Calculated properties

ScMgIr4 in F-43m / DFT-r2SCAN / plasma frequency ω$_p$: 3.63 eV / rms band velocity at the Fermi level: 3.16 ×10⁵ m/s / product of electrical resistivity ρ and carrier mean free path λ: 12.5 ×10⁻¹⁶ Ω m²
AlFeV$_6$ in Pm$\bar{3}$, cubic / DFT-r2SCAN / volume dependence of the magnetic moment, ∂ln m/∂ln V: 4.59 / bulk modulus: 170 GPa
UGeTe$_4$ in Cmc2$_1$, orthorhombic / DFT-HSE06 / calculated band gap: 1.28 eV
SnCuBi$_2$S$_5$ in Cmc2$_1$, orthorhombic / DFT-r2SCAN / Bi 6s electron count per atom (filled states): 1.9 / bismuth 6s band centre (filled states only, Fermi level at zero): -11.13 eV / Bi 6p electron count per atom (filled states): 2.2 / Cu 3d electron count per atom (filled states): 9.7 / copper 3d band centre (filled states only, Fermi level at zero): -2.17 eV / Sn 5s electron count per atom (filled states): 1.6
MgYRbBr$_6$ in P$\bar{3}$1c, trigonal / r2SCAN+rVV10 / electron DOS effective mass: 3.1 m0 / effective density of states for electrons at T = 300 K: 1.3e+20 per cm³ / CB1–CB2 separation: 0.00 eV / effective mass (holes): 5.0 m0 / valence band DOS mass: 9.2 m0 / N$_v$ at 300 K: 7e+20 per cm³
Co2N in P-31m / DFT-r2SCAN / g(E$_F$): 0.90 per eV per atom
Pt$_5$TiMg$_4$ in P4/mmm, tetragonal / DFT-r2SCAN (remark: metallic, and in good metals electrons carry most of the heat) / K/μ: 2.23 / longitudinal speed of sound: 4.37 km s⁻¹ / transverse speed of sound: 2.32 km s⁻¹ / Debye sound velocity v$_D$: 2.59 km s⁻¹ / Debye temperature: 309 K / minimum lattice thermal conductivity: 0.81 W/(m·K)
MgNi2O4 in Cm / r2SCAN+U / bulk elastic modulus: 179 GPa
NiCu$_3$Rb$_2$F$_{12}$ in R$\bar{3}$m, rhombohedral / r2SCAN+U / net spin moment: 0.02 Bohr magnetons per atom
CuAu-ordered copper indium telluride in P$\bar{4}$m2, tetragonal / r2SCAN+rVV10 shifted to the HSE06 gap / n(E ⊥ c) at 589 nm: 3.63 / index of refraction along c at a wavelength of 589 nm: 3.97; vs experiment: CuInTe2 (I-42d): refractive index = 3.05 (300 K, long-wavelength limit)
Pd$_7$Mo in I4/mmm, tetragonal / DFT-r2SCAN / average Bader volume per Mo atom: 13.2 Å^3 / average Bader volume per Pd atom: 15.2 Å^3
AuRhV$_6$ in Pm$\bar{3}$, cubic / DFT-r2SCAN / highest spin moment in any atom-centred sphere: 0.77 Bohr magnetons
ZnCu$_2$Ca$_5$ in I4/mcm, tetragonal / DFT-r2SCAN / g(E$_F$): 0.65 per eV per atom
Rh$_2$CrK$_3$Se$_6$ in C2/m, monoclinic / DFT-r2SCAN / mean Bader charge on potassium atoms: 0.78 e / mean Bader charge on chromium atoms: 1.26 e / mean Bader charge on rhodium atoms: 0.39 e / mean Bader charge on selenium atoms: -0.73 e
Sc$_4$GeSbSe$_2$ in P2/m, monoclinic / DFT-r2SCAN / average Bader volume per Sc atom: 11.7 Å^3 / average Bader volume per Ge atom: 31.5 Å^3 / average Bader volume per Sb atom: 35.5 Å^3 / average Bader volume per Se atom: 30.8 Å^3
BiZrMg$_{14}$ in P$\bar{6}$m2, hexagonal / DFT-r2SCAN / interband ε$_2$ at 0.5 eV: 97 / interband ε$_2$ at 0.75 eV: 92 / interband ε$_2$ at 1 eV: 59 / interband ε$_2$ at 1.25 eV: 50 / interband ε$_2$ at 1.5 eV: 40 / interband ε$_2$ at 2 eV: 24
Mg3Al8 in C2/m / DFT-r2SCAN / g(E$_F$): 0.37 per eV per atom
Na2As2Se5 in C2/m / r2SCAN+rVV10 shifted to the HSE06 gap / refractive index for 589 nm light polarised parallel to the b-axis: 0.97 / principal index of refraction at λ = 589 nm with vibration direction 9° from c: 3.06 / n(589 nm) nearly ⊥ bc: 4.99
Cu$_3$LaSr in Cmcm, orthorhombic / DFT-r2SCAN / average Bader volume per Sr atom: 25.3 Å^3 / average Bader volume per La atom: 23.3 Å^3 / average Bader volume per Cu atom: 24.1 Å^3
CdHg$_4$As$_2$I$_4$ in P2$_1$, monoclinic / r2SCAN+SOC / valence-band spin splitting: 28 meV / spin-splitting parameter α of the valence band: 0.26 eV Å / SOC-induced conduction-band spin splitting: 0.00 meV / spin-splitting parameter α of the conduction band: 0.22 eV Å
C$_{11}$H$_{11}$NO$_3$S$_2$ in P$\bar{1}$, triclinic / r2SCAN+rVV10 / mean Bader charge on carbon atoms: 0.03 e / mean Bader charge on hydrogen atoms: 0.09 e / mean Bader charge on oxygen atoms: -0.73 e / mean Bader charge on nitrogen atoms: 0.35 e / mean Bader charge on sulfur atoms: 0.23 e
Y3Ni3In in Cmcm / DFT-r2SCAN / average Bader volume per Y atom: 16.8 Å^3 / average Bader volume per Ni atom: 21.4 Å^3 / average Bader volume per In atom: 25.7 Å^3
CsLiBeCl4 in P21/m / r2SCAN+rVV10 / average Bader volume per Cs atom: 36.1 Å^3 / average Bader volume per Li atom: 3.8 Å^3 / average Bader volume per Be atom: 1.8 Å^3 / average Bader volume per Cl atom: 31.9 Å^3
NiCoV$_2$Nb$_2$ in Amm2, orthorhombic / DFT-r2SCAN / volume: 13.9 Å3/atom
Au$_4$Ag$_5$Pd in P4/mmm, tetragonal / DFT-r2SCAN / average interband contribution to Im(ε) in the 800–2500 nm range: 20
BeO in P42/mnm / DFT-r2SCAN / principal EFG component V$_{zz}$ at the Be site: 0.177 ×10²¹ V/m² / quadrupole asymmetry parameter for beryllium: 0.74 / absolute value of the nuclear quadrupole coupling constant of beryllium: 0.227 MHz / highest Be NQR frequency: 0.123 MHz / principal EFG component V$_{zz}$ at the O site: -1.00 ×10²¹ V/m² / quadrupole asymmetry parameter for oxygen: 0.77; vs experiment: BeO (P63mc): quadrupole coupling = 0.0394 MHz (for Be, for ⁹Be, by nuclear magnetic resonance, on a single crystal)
La3ScAg4 in P4/mmm / DFT-r2SCAN / net spin moment: 0.02 Bohr magnetons per atom
C12H8CuN4O2 in P21 / r2SCAN+rVV10 / local magnetic moment on Cu: 0.62 Bohr magnetons
V5Cr4Al in P4/mmm / DFT-r2SCAN / V–Cr nearest-neighbor distance: 2.48 Å / V–Al nearest-neighbor distance: 2.68 Å
Mg2HfPd9 in P4/mmm / DFT-r2SCAN / density of states at the Fermi level with spin-orbit coupling: 0.81 per eV per atom
AlSiTe3 in P-31m / r2SCAN+rVV10 / K/μ: 1.63 / longitudinal speed of sound: 3.29 km s⁻¹ / transverse speed of sound: 1.91 km s⁻¹ / Debye sound velocity v$_D$: 2.12 km s⁻¹ / Debye temperature: 205 K / minimum lattice thermal conductivity: 0.42 W/(m·K)
MgY$_2$Sb$_4$ in P$\bar{4}$m2, tetragonal / r2SCAN+rVV10 / density of states at the Fermi level with spin-orbit coupling: 0.25 per eV per atom